Calculations on antiperovskite Ca$_3$SnO (under biaxial strain of +2.25% in the (110) plane, other dimensions fixed) with r2SCAN0 yield a calculated lowest direct bandgap of 1.230 eV, an E$_{strain}$ of 10.79 meV/atom and a ⟨σ$_∥$⟩ (tension positive) of 3.279 GPa.
With GAM, we obtain for SiSO in I212121 an ε$_s$ of 5.8.
With GW (G0W0 from HSE06), we obtain for Al1 P1 S2 Se1 Te1 in P1 (2/2 superlattice) a calculated band gap of 2.52 eV.
In experiments on B1 N1 (hexagonal (layered), P63/mmc), the smallest direct gap is 6.42 eV (film, 300 K, photocurrent excitation spectroscopy). Calculations on B1 N1 in F$\bar{4}$3m (+2.4% axial strain in the [001] direction) with HSE06 yield a calculated lowest direct bandgap of 10.33 eV.
Calculations on pyrochlore Sc$_2$Si$_2$O$_7$ (-3% (111) biaxial strain) with LDA yield a calculated lowest direct bandgap of 3.810 eV.
With r2SCAN, we obtain for Sc3HfCu2 in P4/mmm a ΔE$_f$ of -0.17 eV/atom.
With HISS+SOC, we obtain for Ag4 Mg1 Sn1 in F$\bar{4}$3m (at the lattice parameters of MgCu$_4$Sn) a calculated band gap of 0.00 eV.
Calculations on Ru2 Si4 Ti1 V1 in P4/mmm with optB86b-vdW yield a density of states within about 0.2 eV of the Fermi energy of 0.598 states/eV per atom.
Calculations on Ni2 Sb1 Sn1 in P$\bar{6}$m2 (+1.2% (0001) biaxial strain) with r2SCAN yield an in-plane ρ$_0$ × λ (⊥ c) of 7.987 10⁻¹⁶ Ω m², an out-of-plane (c-axis) ρλ product of 17.30 10⁻¹⁶ Ω m², an E$_{strain}$ of 2.939 meV/atom and a ⟨σ$_∥$⟩ (tension positive) of 2.476 GPa.
Calculations on CaAl2TiO6 in R3 with PBEsol (remark: without LO-TO splitting) yield a highest phonon wavenumber at q = 0 (without LO–TO splitting) of 747 cm⁻¹.
Calculations on NbCoSi in F-43m with BEEF-vdW yield a lowest Γ-point phonon frequency excluding acoustic modes (imaginary reported as negative) of 280.9 cm⁻¹.
Experimentally, Ba2CuTeO6 (I4/m) has a volume of 13.50 Å³/atom (diffraction). Calculations on Ba2CuTeO6 in I4/mmm with HSE06 yield a volume of 13.6 Å3/atom.